DFT results

[isotropic Eliashberg theory in r2SCAN] Cu2Ni2H3 in No. 65, spin-orbit: if heavy: T_c (iso. Eliashberg, r2SCAN, incl. any SOC correction) = 0.4 K
[DFT (r2SCAN)] Ta2B in No. 87: crystallographic density D_x = 15.20 g cm⁻³, energy above the lowest-energy combination of other phases = 24 meV atom⁻¹, atomization energy per atom = 7.96 eV/atom, density of states at the Fermi energy = 0.45 per eV per atom; vs experimental value: Ta2B (tetragonal, I4/mcm): density 15.21 g/cm³ (theoretical density from lattice)
[r2SCAN+U] MnLiF3 in No. 62: K_0 = 72 GPa
[r2SCAN+DMFT at 600 K with a fixed double counting] IrCo3 in No. 221: DMFT luminous transmittance of a 10 nm thick metallic film = 15 %, PM-phase bandgap E_g in the DMFT calculation of optical spectra = 0.0 eV, ratio of DMFT to DFT optical spectral weight up to 0.5 eV = 79 %, α(5000 nm) from DMFT = 61.6 per μm, reflectance at a wavelength of 5000 nm from dynamical mean-field theory = 94 %, α_sol (flat surface, DMFT) = 21 %
[DFT (r2SCAN)] Mo3Si4As4Se2S6 in No. 8: magnetization M = 0.0 μ_B/atom
[DFT (r2SCAN)] AlB2-type TaB2: shear modulus = 210 GPa, Young's modulus E = 516 GPa; vs experimental value: shear modulus 228 GPa (powder), Young's modulus 551 GPa
[DFT (r2SCAN)] GaInSrAs2 in No. 186: magnetization M = 0.0 μ_B/atom
[DFT (r2SCAN)] TiMgSb2O8 in No. 71: crystallographic density D_x = 5.54 g cm⁻³, energy above the lowest-energy combination of other phases = 29 meV atom⁻¹, atomization energy per atom = 5.12 eV/atom